According to GGA-PBEsol, InAu₃ (Pmmn, #59) (+0.8% uniaxial strain along [100]) has a longest In bond length in the first coordination shell of 2.974 angstrom and a mean lateral strain ε_lat of -0.363 %. According to PET-OMAD-S+D3(BJ) (machine-learned potential), IGZO (R3m, #160) (+1.5% biaxial strain in the (0001) plane) has a total energy per atom referenced to zero strain of 4.259 meV per atom and a mean in-plane stress (negative in compression) of 3.829 GPa. According to rVV10, In2B2N3As (Pmm2) (remark: doubtful) has a cell parameter along the b axis of 6.969 angstrom. Experimentally, AgInO2 (R-3m) has a volume of 14.63 Å³/atom (diffraction). According to SevenNet-l3i5 (machine-learned potential), AgInO2 (P4/mmm) has a volume of 25.6 Å^3/atom. At the HSE06 hybrid DFT level, TiPtS4 (P2/m) shows a calculated band gap E_g of 1.16 eV. At the r2SCAN meta-GGA level, SnCdSe2 (R3m) shows a volume of 29.5 Å^3/atom. Experiment gives unstrained InP (F-43m) a volume of 25.41 Å³/atom (diffraction). At the r2SCAN meta-GGA level, wurtzite InP (P63mc) (-1% uniaxial strain along [0001]) shows a volume of 25.6 Å^3/atom. According to HSE06@PBE, an ultrathin sheet of Bi₃SbTe₆ (+0.5% uniaxial strain along a shortest lattice vector) has a VBM depth below vacuum of 5.54 eV. At the PBE0 level, GeSi3O8 (P312) (P312 order with 38% unlike pairs) shows a calculated band gap E_g of 7.20 eV. At the r2SCAN meta-GGA level, Ti₂PbSrO₆ (P4/mmm, #123) (-3% biaxial strain in the (001) plane, other dimensions held) shows a harmonic mean of the directional hole effective masses of 0.745 m0, a total energy per atom referenced to zero strain of 35.21 meV per atom and a mean in-plane stress (negative in compression) of -16.35 GPa. At the GGA-PBE level, RuW (P4/mmm, #123) shows a volume of 15.0 Å^3/atom. According to DFT-LDA, Tl2Ba2CuO6 (I4/mmm) (-1.5% biaxial strain in the (100) plane) has a total energy per atom referenced to zero strain of 3.756 meV per atom and a mean in-plane stress (negative in compression) of -2.700 GPa. According to GGA-PBE, EuPbTe2 (R-3m) (+1.6% uniaxial strain along [0001]) has a total magnetic moment per atom of 1.75 μB per atom. At the GGA-PBE level, GaInTe₂ (I222, #23) shows a volume of 31.3 Å^3/atom. In the lab, unstrained ZrS2 (1T trigonal (phase I), P-3m1) shows a highest zone-centre phonon of 332.7 cm⁻¹ (powder, Raman scattering). At the GGA-PBEsol level, ZrS2 (Pca21) (+1.5% uniaxial strain along [100]) (remark: without LO-TO splitting) shows a highest phonon wavenumber at q = 0 (without LO–TO splitting) of 371 cm-1. Measurements on CdO (Fm-3m) find a density of 8.15 g/cm³ (rock-salt) and a = 4.695 Å (cubic). According to PBE+D3(BJ), monteponite (cadmium oxide) has a density of 8.095 g/cm3, a nearest-neighbor distance averaged over all atoms of 2.362 angstrom, a unit-cell edge length a of 4.723 angstrom and an average nearest-neighbor distance at the 3-coordinate Cd site of 2.362 angstrom. At the PBE+U level, V₄NiMnO₁₂ (C2, #5) shows a volume of 14.4 Å^3/atom. According to r2SCAN+D4, ZnMg₂O₃ (P-3m1, #164) (-1.6% uniaxial strain along [0001]) has a lowest q = 0 optical phonon frequency ν_opt (minus sign if imaginary) of 151.3 cm-1, an average high-frequency dielectric constant of 3.438, a n_avg (long-wavelength limit, mean over directions) of 1.854 and a double refraction (n_e − n_o) of -0.028. According to HSEsol, Ti₂CaPbO₆ (P4/mmm, #123) (at 1.5 GPa) has a calculated band gap E_g of 3.25 eV. According to GGA-PBE, MgAl2HfO6 (P4/mmm) has a single-crystal elastic constant C13 of 114.7 GPa, a single-crystal elastic constant C33 of 349.9 GPa, a single-crystal elastic constant C44 of 96.10 GPa, a Hill-averaged Poisson ratio of 0.259, an aggregate compressional wave velocity V_P of 7.644 km/s and a transverse sound velocity v_t of the polycrystalline aggregate of 4.357 km/s. According to r2SCAN meta-GGA, an ultrathin sheet of niobium diselenide (+1.5% uniaxial strain in its plane, at right angles to a shortest lattice vector) has a WF of 5.69 eV. At the EAM (force field) level, AgAuCu₂ (Pmm2, #25) shows a lowest q = 0 optical phonon frequency ν_opt (minus sign if imaginary) of 62.63 cm-1. According to r2SCAN meta-GGA, Ti₃ZrSi₄ (Pm, #6) (at 2 GPa) has a volume of 15.3 Å^3/atom. At the GGA-PBE level, CrMnP (P4/nmm) shows a total magnetic moment per atom of 0.73 μB per atom.